Simulation summary

PBEsol gives orthorhombic Cd3STe3Zn [Amm2, No. 38] a polycrystalline shear modulus in the Voigt-Reuss-Hill approximation of 14.85 GPa, an E_Hill of 40.14 GPa, a Voigt-Reuss-Hill Poisson ratio ν_VRH of 0.352, a polycrystalline longitudinal elastic wave velocity v_l of 3.393 km s⁻¹, an aggregate shear-wave velocity V_S of 1.623 km s⁻¹ and a Debye temperature (elastic) of 174.7 K.
LDA gives tetragonal SbScSe(110) [P4/nmm, No. 129] (13.4 Å film) a calculated energy gap of 0.00 eV.
rVV10 predicts that a substitutional Mn impurity at the Sb site (Mn(Sb)) (site 2 of 2) in rhombohedral GST124 [R3m, No. 160] (1 in 8) (remark: doubtful: the moment doesn't fit the electron count, so bands are partly filled on this k-mesh) has a net spin magnetic moment per cell of 4.57 μB and a maximum local spin moment of 4.188 μB.
HISS predicts that tetragonal Br4CoCu2 [I-42m, No. 121] has a magnetic moment per atom of 0.43 μB/atom.
HISS+SOC predicts that double perovskite Ca2O6SbSc(010) (5.6 Å film) has a CBM depth below vacuum of 2.21 eV.
r2SCAN+D3(BJ) gives a two-dimensional structure of monoclinic S4Se2Sn2Zr [C2/m, No. 12] (1 layer) a direction-averaged hole mass m_h (harmonic mean) of 0.472 m_0.
PBEsol gives monoclinic AgBaSbSe3(110) [P21/m, No. 11] (11.3 Å film) a γ_surf of 0.41 J/m^2.
PET-MAD-S 1.6 (machine-learned potential) gives Ag6Cu [R-3m] (remark: without LO-TO splitting) a highest Γ-point phonon frequency of 194 1/cm.
r²SCAN predicts that neutral antisite Sn on the Ta sublattice (Sn(Ta)) in cubic Fe2SnTa [Fm-3m, No. 225] (32-atom cell) (remark: not the ground state) has a mean outward relaxation of the nearest neighbours around the defect of -0.043 angstrom and a greatest distance moved by any host atom of 0.085 angstrom.
r2SCAN+rVV10 predicts that orthorhombic Mn3P(001) [Cmcm, No. 63] (6.9 Å film) (remark: not the ground state; doubtful: it includes the strain energy of another functional's geometry) has a γ_surf of 1.50 J/m^2.
HISS gives monoclinic Ba3F3N(010) [P21/m, No. 11] (8.0 Å film) an IP of 2.64 eV.
r2SCAN+rVV10 gives tetragonal Pt2ScZn [I-4m2, No. 119] a mean density of states in a window of roughly ±0.2 eV centred on E_F of 0.320 states/eV per atom and an average v_F of 6.119 10⁵ m/s.
HSE06 gives tetragonal Au4CaSc(101) [P4/mmm, No. 123] (13.3 Å film) (remark: doubtful: it includes the strain energy of another functional's geometry) a γ_surf of 1.14 J/m^2.
PBEsol gives a (100) thin film of germanium telluride (about 12 Å thick, with Cd for the outermost Ge) a mean density of states in a window of roughly ±0.2 eV centred on E_F of 0.359 states/eV per atom.
HSE06 predicts that the (010) surface of ScBiO3 [P21/c] (11.1 Å film) has a calculated energy gap of 3.23 eV.
BLYP gives cubic Br6Cs2Mn(110) [Fm-3m, No. 225] (11.2 Å film) a magnetic moment per atom of 0.33 μB/atom.
r²SCAN gives a neutral Ca vacancy (V(Ca)) (site 2 of 2) in monoclinic Ca2MnO6Ta [P21/m, No. 11] (40-atom cell, from the pure elements) an E_form of 6.82 eV.
PBEsol predicts that the (10-10) surface of Mg5Y [R32] (6.4 Å film) has a calculated energy gap of 0.00 eV.
r²SCAN predicts that V substituting for Mo (next to 2 Mo and 6 Ta) in Ta3Mo5 [P4/mmm] (1 in 20) has a substitution energy of 0.22 eV.
PBEsol gives neutral interstitial P (P(i)) in orthorhombic ordered AlP0.625Sb0.375 [Amm2, No. 38] (32-atom cell, from the pure elements) (remark: doubtful) an E_form of 2.23 eV.
mBEEF predicts that orthorhombic cadmium diarsenide(010) [Pna21, No. 33] (8.5 Å film) (remark: doubtful: it includes the strain energy of another functional's geometry) has a γ_surf of 0.71 J/m^2.
PET-OMat-S+D3(BJ) (machine-learned potential) gives Cs2Na3Br5 [C2/m] a bulk elastic modulus of 16 GPa.
HSE06+D3 gives a sheet of H2HgNCl [Pmma] (2 layers) a cleaving energy of 1.57 J/m^2.
PBEsol predicts that a substitutional Al impurity at the Cd site (Al(Cd)) (site 2 of 2) in rhombohedral ordered Mg0.4Cd0.6S [R-3m, No. 166] (1 in 9) (remark: doubtful) has a substitution energy of -0.46 eV.
r2SCAN+D3(BJ) predicts that neutral interstitial Ta (Ta(i)) in trigonal MoSSe3Ta [P3m1, No. 156] (48-atom cell, from the pure elements) has an E_form of 0.12 eV.
MS-PBEl gives neutral interstitial H (H(i)) in cubic uranium trialuminide [Pm-3m, No. 221] (32-atom cell) a mean density of states in a window of roughly ±0.4 eV centred on E_F of 1.192 states/eV per atom, a net spin magnetic moment per cell of 0.000 μB and a maximum local spin moment of 2.169 μB.
Experiment gives LuVO4 (I41/amd) an optical gap of 3.76 eV (at an unstated temperature, by optical absorption, on a single crystal). DD-RSH-CAM gives a substitutional La impurity at the vanadium site (La(V)) in scheelite-type lutetium orthovanadate (25% La) (remark: doubtful) a calculated widest band gap in the vicinity of the Fermi level of 3.928 eV.
r²SCAN predicts that a neutral Sr vacancy (V(Sr)) (20-fold site) in monoclinic Ag2Ga7Sr3 [C2/m, No. 12] (36-atom cell) has a mean density of states in a window of roughly ±0.4 eV centred on E_F of 0.354 states/eV per atom.
rVV10 gives a substitutional Zn impurity at the In site (Zn(In)) in trigonal BiGe2InTe5 [P3m1, No. 156] (1 in 4) a mean density of states in a window of roughly ±0.4 eV centred on E_F of 0.270 states/eV per atom.
LDA gives orthorhombic Co3NiPd [Cmcm, No. 63] (remark: doubtful: it includes the strain energy of another functional's geometry) an enthalpy of formation of 0.07 eV atom⁻¹.
r2SCAN+rVV10 predicts that neutral antisite Fe on the Ga sublattice (Fe(Ga)) in tetragonal CFeGaMn2 [P4/mmm, No. 123] (30-atom cell, from the pure elements) has an E_form of 0.76 eV.
PBEsol predicts that orthorhombic Al3As5BGa [Imm2, No. 44] has an electron band mass of 0.18 m_0.